First-principles data

According to DFT-PBE, fcc zirconium(001) (d_slab = 9.1 Å) has a density of states N(E) averaged over approximately EF ± 0.2 eV of 1.972 states/eV per atom.

According to DFT-PBE, TiMoN₂ (space group P3m1) has a unit cell dimension a of 2.876 Å and a lattice constant c of 11.12 Å.

According to DFT-PBE, ordered Zn₀.₅Cd₀.₅O (space group P4/mmm) has a bulk modulus K of 141 GPa.

According to PET-MAD-S 1.6 (machine-learned potential), a neutral Ga-on-Al antisite (Ga_{Al}) in Ga₂AlSb₃ (space group Cm) (vs. pure elements, 30 atoms/cell) has a formation energy E_f of 0.03 eV.

According to DFT-PBE, ScCu₃In₂O₆(010) (space group C2/m) (d_slab = 14.8 Å) has an E_vac − E_VBM of 4.28 eV.

According to DFT-PBE, the (11-20) surface of CrMoCN (space group P3m1) (8.4 Å film) (remark: doubtful) has a specific surface energy of 2.29 J m-2.

At the AM05 level, a sheet of bismuth telluride (space group R3̄m) (number of layers: 1) shows an E_vac − E_VBM of 5.31 eV. In the lab, Bi2Te3 (R-3m) shows an ionisation energy of 5.3 eV (photoemission threshold).

At the DFT-PBEsol level, CoNiSe₄ (space group P2/m) shows a formation energy from the elements of -0.34 eV/atom.

According to PET-OMAD-S (machine-learned potential), Tl₂ZnGeSe₄ (space group I4̄2m) has a mean atomic volume of 25.2 Å³ per atom.

According to DFT-PBE, a neutral B interstitial in ZrAl3 (space group C2/m) (32-atom cell) has a displacement d_max of the most displaced host atom of 0.496 Å.

According to DFT-PBE, Ba3SiO5 (space group I4/mcm) has a formation energy from the elements of -2.87 eV/atom.

According to PBE+D3(BJ), BiInSb₄Te₉ (space group Cm) has a theoretical energy gap of 0.00 eV.

At the AM05 level, VAlBi (space group P3112) shows a density of states N(E) averaged over approximately EF ± 0.4 eV of 0.678 states/eV per atom, a spin polarization around the Fermi energy of 11.51 % and a maximum spin magnetic moment on a single atom of 0.553 μ_B.

At the HSE06@PBE level, the (11-20) surface of GaAlN2 (space group P3m1) (6.2 Å film) shows a CBM depth below vacuum of 3.08 eV.

According to PBE+D3, Si substituting for N in NaNO3 (space group R32) (1 in 9) has a net spin magnetisation per cell of 0.962 μ_B and a maximum spin magnetic moment on a single atom of 0.193 μ_B.

According to DFT-PBEsol, MgZn3SSeTe2 (space group Pm) has an average distance between Mg and its 4 nearest neighbours of 2.608 Å and an average distance between Zn and its 4 nearest neighbours of 2.525 Å.

At the DFT-PBEsol level, a neutral interstitial H atom (Hᵢ) in SnGe₅ (space group P3m1) (germanium-rich, 24 atoms/cell) (remark: doubtful: it includes the strain energy of another functional's geometry) shows a formation energy E_f of 1.03 eV.

According to DFT-PBE, the (110) surface of Nb (space group Im-3m) (7.0 Å film) has a specific surface energy of 2.11 J m-2. Measurements on Nb (Im-3m) find a mean surface energy of 2.1 J/m² (high temperature, near melting point).

According to LAK, the (001) surface of BiAsO4 (space group I41/a) (5.8 Å film) has a CBM depth below vacuum of 4.25 eV.

According to DFT-r2SCAN, ordered Sc₀.₇₅Al₀.₂₅N(010) (space group C2/m) (d_slab = 7.7 Å) has a theoretical min. direct gap of 0.927 eV.

At the DFT (LDA) level, TaNb3Se8 (space group P3m1) (remark: doubtful) shows a density of states N(E) averaged over approximately EF ± 0.4 eV of 0.700 states/eV per atom.

At the PBE+D3(BJ) level, a sheet of SnPtSe₄ (space group P2/m) (thickness of 2 layers) shows an E_vac − E_VBM of 5.30 eV.

According to DFT-PBEsol, ordered Cd₀.₇₅Zn₀.₂₅S (space group Cm) has a mean atomic volume of 23.3 Å³ per atom.

At the DFT (LDA) level, CaF2-type nickel disilicide(111) (d_slab = 12.4 Å) shows a work function Φ of 4.65 eV. Measurements on NiSi2 (Fm-3m) find a work function of 5.03 eV.

According to PET-MAD-S 1.6 (machine-learned potential), CaF2-type platinum dialuminide has a formation energy from the elements of -0.96 eV/atom. When PtAl2 (Fm-3m) is measured, the formation enthalpy is -252 kJ/mol (quoted from the de Boer and Pretorius compilations).

At the DFT-PBEsol level, the (10-10) surface of NiPt (space group R-3m) (5.4 Å film) shows a density of states N(E) averaged over approximately EF ± 0.2 eV of 1.670 states/eV per atom, a spin polarization around the Fermi energy of -56.83 % and a maximum spin magnetic moment on a single atom of 0.885 μ_B.

At the HSE06@PBE level, the (11-20) surface of BaCaF4 (space group R-3m) (4.2 Å film) shows an E_vac − E_VBM of 8.64 eV.

At the r²SCAN+rVV10 level, a neutral vacancy on the Ti sublattice (V_{Ti}) in ordered BaZr₀.₅Ti₀.₅O₃ (space group Fm3̄m) (cell size N_atoms = 40) (remark: doubtful: the moment doesn't fit the electron count, so bands are partly filled on this k-mesh) shows a net spin magnetisation per cell of 3.343 μ_B and a maximum spin magnetic moment on a single atom of 0.461 μ_B.

According to PW91, LiVO₂ (space group R3̄m) has a density of states N(E) averaged over approximately EF ± 0.2 eV of 0.537 states/eV per atom and a Fermi-surface average of vF of 2.854 10⁵ m/s.

According to PET-OMat-S (machine-learned potential), ordered Mg₀.₂Zn₀.₈S₀.₂Se₀.₈(112̄0) (space group R3m) (d_slab = 6.1 Å) has a specific surface energy of 0.36 J m-2.

At the SevenNet-l3i5+D3(BJ) (machine-learned potential) level, a sheet of HfZrSeS5 (space group Pm) (1 layer) shows a formation energy from the elements of -1.26 eV/atom.

At the RPBE level, pyrite-type ruthenium dioxide(001) (d_slab = 9.6 Å) shows a density of states N(E) averaged over approximately EF ± 0.2 eV of 0.465 states/eV per atom.